Calculated properties

According to GGA-PBE, MnFeCo₂Ni₄ (Pmm2, No. 25) (-2% [100] uniaxial strain) has a DOS near E_F (about ±0.2 eV) of 1.002 states/eV per atom, a spin polarization around the Fermi energy of -26.85 %, a largest on-site spin moment of 3.023 Bohr magnetons, an energy relative to the unstrained structure of 2.154 meV per atom and a uniaxial normal stress (compression negative) of -2.527 GPa.
According to vdW-DF-cx, ZrVSi₂ (Pmc2₁, No. 26) (using the ZrTiSi₂ cell parameters) has a DOS near E_F (about ±0.2 eV) of 0.724 states/eV per atom.
At the r²SCAN level, TiGe (P6₃/mmc, No. 194) shows a DOS near E_F (about ±0.2 eV) of 0.269 states/eV per atom and an average electron speed at the Fermi level of 3.398 10⁵ m/s.
At the DFT-LDA level, Ru₂Cl₃Br₃ (Amm2, No. 38) shows a DOS near E_F (about ±0.2 eV) of 0.729 states/eV per atom.
According to GGA-PBEsol, Li₂CoGeO₄ (P2/m, No. 10) (+1% [010] uniaxial strain) has a DOS near E_F (about ±0.2 eV) of 0.369 states/eV per atom, a spin polarization around the Fermi energy of -99.63 %, a largest on-site spin moment of 2.476 Bohr magnetons, an energy relative to the unstrained structure of 0.759 meV per atom and a uniaxial normal stress (compression negative) of 2.760 GPa.
At the GGA-PBEsol level, Ag₃In₃Bi₂ (Pm, No. 6) (under biaxial strain of -2% in the (001) plane) shows a DOS near E_F (about ±0.2 eV) of 0.385 states/eV per atom, an energy relative to the unstrained structure of 1.535 meV per atom and an average in-plane stress (tensile positive) of -0.549 GPa.
At the PBEsol+SOC level, BiTe (Fm3̄m, No. 225) shows a DOS near E_F (about ±0.2 eV) of 0.574 states/eV per atom.
At the r²SCAN level, CeRhIn₅ (P4/mmm, No. 123) (under biaxial strain of -3.6% in the (001) plane) shows a DOS near E_F (about ±0.2 eV) of 0.894 states/eV per atom, a spin polarization around the Fermi energy of 62.42 % and a largest on-site spin moment of 0.872 Bohr magnetons. Measurements on unstrained CeRhIn5 (P4/mmm) find an ordered moment of 0.75 μB (for Ce).